First-principles data

| Formula | Space group | Method | Bulk modulus [GPa] | observed |
|---|---|---|---|---|
| marokite (CaMn2O4) | - | r2SCAN+U | 127 | - |
| Nd3GaC3 | Pmma | r2SCAN+D4 | 78 | - |
| HfRhSi | Pnma | r2SCAN | 203 | - |
| La2Mg5Ag5 | Pmmm | r2SCAN | 59 | - |
| Ag7Al3 | C2/m | r2SCAN | 110 | - |
| Mg3Rh3Ga | I4mm | r2SCAN | 102 | - |
| Na2BaSi4 | Ima2 | r2SCAN | 29 | - |
| Sm2O3 | C2/m | r2SCAN | 143 | bulk modulus 125 GPa (polycrystal, fit of published Young's and shear moduli to zero porosity and 0 degC) |
| Bi2S | P-3m1 | r2SCAN+D4 | 35 | - |
| Hf2Al3 | Fdd2 | PBEsol | 120 | - |
| strontium zinc silicate | P-42_1m | r2SCAN | 98 | - |
| Ho5ZnIn4 | P4/mmm | r2SCAN | 66 | - |
| CoNiPt2 | P4/mmm | r2SCAN | 228 | - |
| B1 lanthanum phosphide | - | r2SCAN | 76 | bulk modulus 67 GPa |
| Ca2Pb3O8 | C2/m | r2SCAN | 101 | - |
| Al5O6(BO3) | Cmc2_1 | r2SCAN+rVV10 | 176 | bulk modulus 148 GPa (ceramic, 99% dense) |
| CoNiSb6 | C2/m | r2SCAN | 85 | - |
| NaSb4Te7 | P-3m1 | r2SCAN+rVV10 | 32 | - |
| Tl2SiSe3 | P-1 | r2SCAN | 16 | - |
| Y3Fe2Ge7 | Cmmm | r2SCAN | 90 | - |
| GdCuO2 | R-3m | r2SCAN+U | 121 | - |
| K2CaBr4 | Pbam | r2SCAN+rVV10 | 19 | - |
| Ca12CrV7O32 | P1 | r2SCAN | 100 | - |
| Ca2CuAl | Fm-3m | r2SCAN+rVV10 | 42 | - |
| NaNiAsO4 | R-3 | r2SCAN | 80 | - |
| V5Si3B | P6_3/mcm | r2SCAN | 218 | - |
| SrCuGe3 | I4mm | r2SCAN+rVV10 | 75 | - |
| LaSbS3 | P2_1/c | r2SCAN | 31 | - |
| Ga2AlN3 | Imm2 | PBEsol | 193 | - |
| ordered Ga0.75Al0.25N | Pm | r2SCAN | 201 | - |
| BiInTe | Pnma | r2SCAN+rVV10 | 25 | - |
| Cs4ZrTe4 | P-1 | r2SCAN+rVV10 | 11 | - |